ordered In$_{0.25}$Ga$_{0.75}$N (P3m1, #156), neutral gallium monovacancy (VGa) (site 3 of 3), supercell of 32 atoms; HSE06 (remark: doubtful); calculated widest gap near the Fermi level 0.975 eV [experimental value: In0.25Ga0.75N (alloy, P63mc): band gap = 2.55 eV (film, 105 nm, 295 K, optical transmission)]
beta-germanium nitride (P6$_{3}$/m, #176); HSEsol; calculated widest gap near the Fermi level 3.895 eV; calculated gap between filled and empty levels 3.895 eV
cuprite (cuprous oxide), phosphorus-for-oxygen substitution (PO), sublattice concentration 1/8; PBE (remark: doubtful); calculated widest gap near the Fermi level 0.704 eV [experimental value: undoped Cu2O (Pn-3m): band gap = 2.0 eV (0 K)]
Mg4ZnO5 (C2/m), Cl substituting for O (next to 5 Mg and 1 Zn), 1 in 15; PBEsol; calculated widest gap near the Fermi level 3.068 eV; calculated gap between filled and empty levels 0.000 eV
MgZn5O6 (P3m1); HSE06@PBE; calculated widest gap near the Fermi level 2.702 eV; calculated gap between filled and empty levels 2.702 eV
CdTiCl$_{6}$, hafnium-for-titanium substitution (HfTi) in a sheet, sublattice concentration 1/4; PBE; calculated widest gap near the Fermi level 2.058 eV; calculated gap between filled and empty levels 2.058 eV
w-BN (P63mc); PBE; calculated widest gap near the Fermi level 5.211 eV; calculated gap between filled and empty levels 5.211 eV [experimental value: BN (phase not stated): band gap = 5.9 eV (298 K)]
HfSiO$_{4}$ (hafnium silicate) (F-43m, #216), silver-for-silicon substitution (AgSi), sublattice concentration 1/4; PBE; calculated widest gap near the Fermi level 2.766 eV; calculated gap between filled and empty levels 0.107 eV [experimental value: undoped HfSiO4 (amorphous): band gap = 6.0 eV]
Bi2Sb2As2Se2Te7, Br substituting for Se (6-fold site) in a sheet, 1 in 4; PBE; calculated widest gap near the Fermi level 0.306 eV; calculated gap between filled and empty levels 0.000 eV
MgGeN2 (P3m1), neutral Mg vacancy, 36-atom cell; PBE+D3(BJ); calculated widest gap near the Fermi level 0.223 eV; calculated gap between filled and empty levels 0.223 eV [experimental value: MgGeN2 (Pna21): band gap = 4.28 eV (film, optical transmittance)]
Al$_{6}$P$_{5}$As (P3m1, #156), neutral aluminum monovacancy (VAl) (site 5 of 6), supercell of 36 atoms; PBEsol0 (remark: doubtful: the moment doesn't fit the electron count, so bands are partly filled on this k-mesh); calculated widest gap near the Fermi level 1.042 eV; calculated gap between filled and empty levels 0.000 eV; net spin moment of the cell 1.996 μB; largest spin moment on one atom 0.247 μB
MgSc$_{2}$S$_{4}$ (magnesium scandium sulfide) (I4$_{1}$/amd, #141); HSEsol; calculated widest gap near the Fermi level 2.542 eV; calculated gap between filled and empty levels 2.542 eV [experimental value: MgSc2S4 (Fd-3m): band gap = 3.0 eV (powder, 300 K, optical)]